| Crystal | Symmetry | Case | Theory | Remark | Result | measured |
|---|---|---|---|---|---|---|
| RbSnH2 | C2 | at the lattice parameters of RbGeH2 | PBEsol | - | static ε_r 5.9 | - |
| oP10-CrB4 | - | - | PET-OMAD-S (machine-learned potential) | - | arithmetic mean of the Voigt and Reuss shear moduli 246.1 GPa; aggregate Young's modulus Y (VRH) 563.0 GPa; ω_max(Γ) of the simulation cell 923.4 cm⁻¹; Poisson's ratio (Voigt–Reuss–Hill average) 0.144; longitudinal wave speed c_L in a polycrystal 11.62 km/s; transverse wave speed c_T in a polycrystalline solid 7.493 km/s | - |
| Ta5TiN6 | Imm2 | - | LDA | doubtful: it includes the strain energy of another functional's geometry | E_form -1.63 eV atom⁻¹ | - |
| Rb2Li2SSe | P4mm | - | PBEsol | - | E_form -1.21 eV atom⁻¹ | - |
| K4AgCl5 | R-3m | - | LDA | - | calculated smallest direct gap 2.799 eV | - |
| CaRhGe3 | I4mm | - | r2SCAN | - | near-Fermi-level density of states (DOS, window half-width ≈ 0.2 eV) 0.337 states/eV per atom; direction-averaged Drude plasma frequency 4.349 eV; ħω_p,ab 4.035 eV; Drude plasma energy ħω_p along the c axis 4.917 eV; orientation-averaged ρλ product 17.77 10⁻¹⁶ Ω m²; ρ_0λ within the basal plane 20.93 10⁻¹⁶ Ω m² | - |
| Ag2O3 | Fdd2 | +3% uniaxial strain along [001], other dimensions held | HSE06 | - | calculated bandgap energy 1.96 eV | - |
| Al3CuNi2 | Imma | - | BEEF-vdW | - | volume per atom 14.7 Å3/atom | - |
| SrS3 | P-42_1m | - | HSE06 | - | calculated smallest direct gap 2.644 eV | - |
| Mn2STe | Pmn2_1 | at 1.5 GPa | MS2 | - | maximum local spin moment 4.480 μ_B | - |
| Nb4VCrC2N4 | Cm | (100) in-plane biaxial strain of -1.5% | optB88-vdW | - | near-Fermi-level density of states (DOS, window half-width ≈ 0.4 eV) 0.380 states/eV per atom | - |
| HfWGeSi3 | P4mm | - | PET-OMAD-S (machine-learned potential) | without LO-TO splitting | ω_max(Γ) 347 cm⁻¹ | - |
| RuPt2 | Immm | - | r2SCAN | - | mass per unit volume 18.55 g/cm³; ⟨d_NN⟩ 2.709 Å; length of lattice vector a 2.753 Å; b-axis lattice constant 3.881 Å; lattice constant c 8.231 Å; avg. NN distance at the Ru site (12 neighbors) 2.743 Å | - |
| CaLuNO | Pmma | - | SevenNet-l3i5 (machine-learned potential) | - | lowest optical-branch frequency at the BZ center (negative for an imaginary mode) 56.78 cm⁻¹ | - |
| In2AlGaS4 | I-42m | - | BEEF-vdW | - | hole effective mass m_h* harmonically averaged over directions 0.548 m₀ | - |
| MoPtS2Te2 | P3m1 | - | rVV10 | - | volume per atom 24.0 Å3/atom | - |
| wolframite NiWO4 | - | +2% biaxial strain in (001), no Poisson relaxation | HSE06 | not the ground state | maximum local spin moment 1.771 μ_B; ΔE vs. the undeformed cell 9.246 meV atom⁻¹; average in-plane stress (tensile positive) 6.626 GPa | NiWO4 (P2/c): ordered moment = 2.25 μB (for Ni, by neutron diffraction, on a single crystal) |
| Ca2BiTaO6 | R-3 | - | r²SCAN+D3(BJ)-ATM | - | lowest optical-branch frequency at the BZ center (negative for an imaginary mode) 81.28 cm⁻¹; relative permittivity ε_r (electronic contribution, averaged over directions) 4.992; static refractive index n(0) averaged over directions 2.234; double refraction (n_e − n_o) -0.037 | - |
| In6PAs5 | C222 | - | B1WC | - | calculated bandgap energy 0.39 eV | - |
| LaInOTe2 | Aem2 | - | PBEsol | - | volume per atom 26.0 Å3/atom | - |
| AsTeS | C2/m | - | PET-OMAD-S (machine-learned potential) | doubtful: it relaxed to a cell whose proportions differ from the given one's by over 8%; without LO-TO splitting | ω_max(Γ) 365 cm⁻¹ | - |
| WTa2Mo3 | Cmm2 | - | r2SCAN | - | electron-phonon resistivity at 300 K 7.2 micro-ohm cm | - |
| CsLiHgTe2 | Cmme | - | PBEsol+D3(BJ) | - | calculated bandgap energy 1.62 eV | - |
| CsF3 | R-3m | - | rSCAN | - | calculated bandgap energy 2.82 eV | - |